DFT results

Within r2SCAN meta-GGA, a zinc atom occupying a lead lattice site (ZnPb) in rock salt PbSe (Fm3̄m) (on 1 of 16 sublattice sites) is found to have a lattice constant a of 6.180 Å, a mean distance from the doped site to its 6 nearest neighbours of 3.011 Å and a change in volume per atom of 0.077 %.
A gold atom occupying a copper lattice site (AuCu) in L12 Cu₃Zn (on 1 of 24 sublattice sites) was studied in DFT (PBEsol), where its density of states within about 0.4 eV of the Fermi level equals 0.286 states/eV per atom.
Within MACE-MPA-0 (machine-learned potential), intermetallic Mg₄IrPdIn₂ (P6̄m2) is found to have a volume of 20.1 Å³ per atom.
Within MACE-MPA-0 (machine-learned potential), the (010) CuAsTe₃ surface (Cmc2₁) (9.3 Å thin film) is found to have a surface energy of 0.17 J/m².
Within MS1, Pt₇PdGe₂Si₆ (Pm) is found to have a density of states within about 0.4 eV of the Fermi level of 0.261 states/eV per atom.
yttrium scandium sulfide (YSc₂S₃) (P3̄m1) was studied in DFT (PBEsol), where its density of states within about 0.4 eV of the Fermi level equals 0.493 states/eV per atom.
the (001) pyroxene CaZnGe₂O₆ surface (10.5 Å thin film) was studied in rigid-ion Morse (force field), where its surface energy equals 1.29 J/m².
Experimentally, SnO2 (Pbcn) has a band gap of 3.74 eV (film, optical transmission). Br substituting for O in α-PbO2-type SnO2 (Pbcn) (1 in 16) was studied in HSE06 hybrid DFT, where its calculated widest gap near the Fermi level equals 1.777 eV and its calculated gap between filled and empty levels equals 0.000 eV.
half-Heusler HfRhAs (F-43m) was studied in DFT (PBEsol), where its elastic constant C44 equals 73.34 GPa, its Poisson's ratio (Hill average) equals 0.339, its longitudinal speed of sound in a polycrystal equals 4.766 km/s, its transverse speed of sound in a polycrystal equals 2.354 km/s and its elastic Debye temperature equals 299.6 K.
Within r2SCAN-L, a tin atom occupying a silicon lattice site (SnSi) (site 2 of 2) in calcium silver silicide (Ca₂AgSi₃) (Fmmm) (on 1 of 12 sublattice sites) is found to have a density of states within about 0.4 eV of the Fermi level of 0.215 states/eV per atom.
barium bismuth fluoride (BaBi₂F₁₂) (P1̄) was studied in HSE06+D3(BJ), where its mean electron mass equals 0.93 electron masses.
tungsten molybdenum chromium nitride (W₂Mo₅CrN₈) (P3m1) was studied in r2SCAN+rVV10, where its energy of formation equals -0.51 eV per atom.